Computed values

As measured, KTaO3 (Pm-3m) has a volume of 12.69 Å³/atom (298 K, diffraction). According to BLYP, KTaO3 (space group R-3) has a V/N of 16.2 Å³/atom. At the DFT-PBEsol level, the AgTaS3(001) surface (space group Pnma) (18.4 Å thin film) shows a surface formation energy of 0.17 J m⁻². According to DFT-r2SCAN, Al6As3Sb2P (space group Cm) (remark: doubtful: it includes the strain energy of another functional's geometry) has a formation enthalpy of -0.50 eV per atom. At the DFT (LDA) level, a Pb_Zr center in Hf3ZrMo2N6 (space group R3) (1 out of 4) (remark: doubtful: it includes the strain energy of another functional's geometry) shows a substitution energy of 6.18 eV. Measurements on CrCl3 (R-3) find an ordered moment of 2.86 μB (single crystal, for Cr, 5.5 K, single-crystal neutron diffraction). According to r²SCAN+rVV10, rhombohedral CrCl3 (space group R-3) has a maximum site-projected spin moment of 2.695 μ_B. According to PET-OMAD-S (machine-learned potential), the BeCdSn2P4(100) surface (space group I-4) (8.5 Å thin film) has a surface formation energy of 0.81 J m⁻². According to DFT-r2SCAN, a Pd_Co center in CoCuGe2 (space group Pmn2_1) (Pd doping level: 12.5%) has a density of states within about 0.4 eV of the Fermi energy of 0.392 states/eV per atom. According to PBE+SOC, a P_S center in sulvanite Cu3NbS4 (space group P-43m) (P doping level: 25%) has a calculated widest DOS gap near the Fermi level E_F of 1.487 eV and a calculated HOMO-LUMO gap of 0.000 eV. At the DFT-PBEsol level, CrGe2SeS2 (space group Immm) shows a total magnetic moment per atom of 0.67 Bohr magnetons per atom. According to DFT-PBEsol, a C_i^0 center in MoIr (space group R-3m) (supercell of 32 atoms) has a largest host-atom relaxation distance of 0.124 Å. At the DFT-HSE06 level, the (11-20) surface of Ca4Sb2Se (space group P-6m2) (7.4 Å film) shows an E_vac − E_VBM of 3.92 eV. Measurements on Ti2O3 (β, R-3c) find a formation enthalpy of -1520.9 kJ/mol (298 K). According to DFT-PBE, Th2S3-type Ti2O3 (space group Pnma) (remark: doubtful: it includes the strain energy of another functional's geometry) has a formation enthalpy of -2.83 eV per atom. According to revPBE+D3(BJ), an In_Sn center (next to 6 S) in Sn4S7Te (space group R3m) (1 out of 8) (remark: doubtful: it includes the strain energy of another functional's geometry) has a substitution energy of 0.24 eV. According to HSE06@PBE, the Cd2ZnS2Se(11-20) surface (space group P3m1) (8.3 Å thin film) has an E_vac − E_CBM of 4.04 eV. According to DFT (LDA), a V_Na^0 center in NaReO4 (space group C2/c) (supercell of 24 atoms) has a total spin moment per cell of 0.928 μ_B and a maximum site-projected spin moment of 0.051 μ_B. At the PBE0@PBE level, an In_Al^0 center in InAlO3 (space group R32) (supercell of 40 atoms) shows a calculated widest DOS gap near the Fermi level E_F of 4.544 eV and a calculated HOMO-LUMO gap of 4.544 eV. In the lab, BaFCl (P4/nmm) shows a volume of 23.56 Å³/atom (diffraction). At the DFT-PBEsol level, matlockite-type BaFCl (space group P4/nmm) shows a V/N of 22.8 Å³/atom. At the DFT-PBE level, a V_Hf^0 center (4-fold site) in Hf5SiN8 (space group F-43m) (supercell of 28 atoms) shows an average outward displacement of the defect's nearest neighbors of 0.122 Å and a largest host-atom relaxation distance of 0.122 Å. According to LAK, the MgBi2O6(100) surface (space group P4_2/mnm) (7.3 Å thin film) has an E_vac − E_CBM of 7.08 eV. At the DFT-PBE level, a 2D slab of Hf2ZrS6 (space group P-31m) (thickness 1 layer) shows an E_vac − E_CBM of 5.24 eV. According to DFT-r2SCAN, the CSi2(110) surface (space group Imma) (11.3 Å thin film) has an E_vac − E_F of 4.77 eV. At the PBE0@PBE level, the CdHgZnS3(010) surface (space group Imm2) (5.9 Å thin film) shows an E_vac − E_CBM of 3.52 eV. According to SevenNet-0 (machine-learned potential), the WTiC2(11-20) surface (space group P-6m2) (3.6 Å thin film) has a surface formation energy of 2.02 J m⁻². According to DFT-PBEsol, the YTaSi2(010) surface (space group Pmc2_1) (15.9 Å thin film) has a mean nearest-neighbour (NN) spacing of 2.567 Å, a film thickness measured between the outermost atomic centers of 14.78 Å and a minimum atomic pair distance r_min of 2.385 Å.